Calculated properties

Stillinger-Weber (force field) gives ordered Zn0.5Hg0.5Se (P3m1) an average volume per atom of 25 Å³ per atom. PBE predicts that LaNi2P2 (I4/mmm) has an average volume per atom of 16 Å³ per atom. When it is measured, the volume is 15.47 Å³/atom (diffraction). PET-MAD-S 1.6 (machine-learned potential) predicts that Nb2W2CN (P4mm) has an average volume per atom of 13 Å³ per atom. optB88-vdW predicts that antifluorite disodium telluride has an average volume per atom of 32 Å³ per atom. When it is measured, the volume is 32.60 Å³/atom (diffraction).